| Formula | Space group | System | Functional | Atomic volume [Å^3/atom] | lab value |
|---|---|---|---|---|---|
| CsCl-type MnZn | - | under biaxial strain of +0.8% in the (001) plane | r²SCAN | 14.1 | unstrained MnZn (Pm-3m): volume = 14.47 Å³/atom (diffraction) |
| Ta2NbCN2 | P-6m2 | - | GGA-PBEsol | 10.8 | - |
| BaPd2PAs | P4/mmm | +3% biaxial strain in the (001) plane | MACE-MPA-0 (machine-learned potential) | 22.3 | - |
| Ge3C | No. 160 | under 12 GPa pressure | DFT-LDA | 14.7 | - |
| Sb4S3Se3 | No. 6 | - | PBE+D3(BJ) | 24.8 | - |
| ScInAl2N4 | No. 156 | under 1.5 GPa pressure | MACE-MPA-0+D3(BJ) (machine-learned potential) | 12.4 | - |
| Sn6C5Ge | P3m1 | - | SevenNet-0 (machine-learned potential) | 18.1 | - |
| SnSi2O6 | No. 5 | - | rigid-ion Morse (force field) | 14.8 | - |